Calculations on Ag1 Ga1 S4 Zn2 in I-42m, #121 with hybrid DFT (HSE06) yield a calculated bandgap of 2.74 eV. Calculations on C3 V2 Zr4 in P31m, #157 with HISS yield a calculated bandgap of 0.00 eV. With HISS, we obtain for Al7 As3 P2 Sb2 in R3m, #160 a calculated bandgap of 1.23 eV. Calculations on Cu1 F1 Se1 Sr1 in P4/nmm, #129 (lattice parameters set to SrCuSF values) with MS-B86bl yield a calculated bandgap of 1.84 eV. In experiments on Cu1 F1 Se1 Sr1 (P4/nmm), the band gap is 2.8 eV (film, UV-vis-NIR optical transmission). With hybrid DFT (HSE06), we obtain for TaPdGe2 in P4/nmm (on the lattice of TaCuGe2) a calculated bandgap of 0.00 eV. Calculations on Ag1 Cu2 Pt1 in P4mm, #99 (lattice parameters set to NiAgCu2 values) with HSE12s+SOC yield a calculated bandgap of 0.00 eV. Calculations on ordered In0.625Al0.375As in R3m, #160 with HSEsol+SOC yield a calculated bandgap of 0.87 eV. With HISS+SOC, we obtain for BeSiBiSb in Cc a calculated bandgap of 0.60 eV. Calculations on LaTi2Ni in P4/mmm (on the lattice of LaSc2Ni) with hybrid DFT (HSE06) yield a calculated bandgap of 0.00 eV. Calculations on ordered AgAl0.5In0.5 in R3m, #160 with HSEsol yield a calculated bandgap of 0.00 eV. With hybrid DFT (HSE06), we obtain for AlAs in P42/mnm (-1.2% uniaxial strain along [110]) a calculated bandgap of 2.00 eV. As measured, unstrained AlAs (cubic, F-43m) has a band gap of 2.16 eV (indirect). Calculations on Cd5ZnSe3STe2 in Cm with CAM-B3LYP yield a calculated bandgap of 3.65 eV. Calculations on Cs3 O8 Ta1 in I-42m, #121 with PBE0@PBE yield a calculated bandgap of 6.35 eV. Calculations on LaCuSnS3 in P21/m with hybrid DFT (HSE06) (remark: doubtful: this method may have relaxed the cell to another structure than the given one) yield a calculated bandgap of 2.28 eV. Calculations on TiS (titanium(II) sulfide) in P-6m2, #187 with hybrid DFT (HSE06) yield a calculated bandgap of 0.00 eV. With HISS, we obtain for As2 Ga3 In1 P2 in P3m1, #156 a calculated bandgap of 1.23 eV.